crystal & space group & system & method & remark & result & measured \\
\hline
TiCoPtCu & Pmmm & Li substituting for Cu, 1 in 8 & PBEsol & - & mean density of states in a window of roughly ±0.4 eV centred on EF 0.406 states/eV per atom & - \\
Cs2GeSeTe & P21/m, monoclinic & - & PBEsol & - & shortest interatomic distance 2.406 angstrom & - \\
CaScCuS3 & Cmcm, orthorhombic & Sb(S) center (5-fold site), 1/18 substitution & r2SCAN & doubtful & relative change in volume per atom 2.127 % & - \\
TaMo3ReS10 & - & W(Mo) center (site 3 of 3) in a sheet, 1/6 substitution & PBEsol & - & lattice parameter along the a axis 3.163 angstrom; unit cell dimension b 13.72 angstrom; geometric thickness (center to center of the outermost atoms) 3.181 angstrom; average of the 6 shortest interatomic distances from the doping site 2.401 angstrom; per-atom area change ΔA/A0 0.014 % & - \\
Ca4PtAu & C2/c & (001) surface, 8.2 Å film & HSE06 & - & mean density of states in a window of roughly ±0.2 eV centred on EF 0.504 states/eV per atom & - \\
ZnTiN2 & I-42d, tetragonal & - & HSE06 & - & lattice parameter along the a axis 4.587 angstrom; c-axis lattice parameter 9.112 angstrom & - \\
W2Mo2S7Te & Pm, monoclinic & I(Te) center, 1/4 substitution & HSE06+D3(BJ) & - & calculated largest gap near EF 1.150 eV; calculated gap between the highest occupied and lowest unoccupied levels 0.000 eV & - \\
Fe2NiZnN & P4/mmm, tetragonal & - & HSE06 & - & largest atomic spin magnetic moment 2.881 μ_B & - \\
monoclinic CoGe & - & - & LDA & - & mean density of states in a window of roughly ±0.4 eV centred on EF 0.685 states/eV per atom & - \\
Sn2STe & Pmc21 & - & HISS & - & calculated direct gap Eg,dir 1.063 eV & - \\
SrCoGe2 (11-20) & R-3m, rhombohedral & 6.0-Å-thick slab & r2SCAN & doubtful: the cell isn't fully relaxed & E_surf 0.88 J/m² & - \\
monoclinic ZrO2 & P21/c, monoclinic & Rh(Zr) center, 1/8 substitution & DD-RSH-CAM & doubtful & calculated largest gap near EF 3.518 eV & undoped ZrO2 (P21/c): band gap 5.5 eV \\
Cs4H3Br & Pmmm, orthorhombic & - & PET-MAD-S 1.6 (machine-learned potential) & - & formation enthalpy -0.69 eV per atom & - \\
Heusler Co2MnGa & Fm-3m & As substituting for Co, 1 in 16 & PBEsol & - & lattice parameter along the a axis 5.674 angstrom; average of the 8 shortest interatomic distances from the doping site 2.532 angstrom; relative change in volume per atom 2.204 % & - \\
Ba3NiO4 & R-3c, rhombohedral & - & HSE06 & - & calculated largest gap near EF 3.535 eV; calculated gap between the highest occupied and lowest unoccupied levels 3.535 eV; largest atomic spin magnetic moment 1.509 μ_B & - \\
Fe6IrSn & C2/m, monoclinic & - & PBEsol & - & mean density of states in a window of roughly ±0.4 eV centred on EF 0.843 states/eV per atom; spin polarization ratio near the Fermi energy -23.66 %; largest atomic spin magnetic moment 2.555 μ_B & - \\